Calculated properties

compound	space group	case	functional	calculated energy gap [eV]	observed
moissanite-6H (SiC)	-	+1.5% biaxial strain in the (0001) plane	HSE06@PBE	2.89	unstrained SiC (6H, P63mc): band gap = 3.0 eV (298 K)
RbSb2	Fd-3m	-	PBEsol+D3(BJ)	0.00	-
YAlO3	R-3c	-	PBE0@PBE	7.77	-
Ge2InSbTe5	Cm	+4.5% biaxial strain in the (100) plane	TASK	0.48	-
NaMgAs	P4/nmm	-1.5% uniaxial strain along [001]	LDA+SOC	0.76	-
AuSe2NbO7	Cmcm	on the lattice of AgSe2NbO7	LDA	0.64	-
cubic GaN	-	-	PBE0@PBE	3.36	band gap = 3.3 eV (cubic)
PbAl2ZrO6	R32	-	PBEsol	2.10	-
fergusonite YNbO4	C2/c	-	PBE0@PBE	6.36	band gap = 4.56 eV (monoclinic fergusonite, powder, 300 K, diffuse reflectance)
La3Ni4Si4	Immm	+1% biaxial strain in the (001) plane	LDA	0.00	unstrained La3Ni4Si4 (Immm): band gap = 0 eV (a metal, no gap)
Li2TaNbO6	R3	+1% uniaxial strain along [0001]	PBE	3.50	-
cubic Sr2CaWO6	-	-	PBE	2.89	Sr2CaWO6 (double perovskite, P21/c): band gap = 3.51 eV (powder, optical gap quoted from earlier work)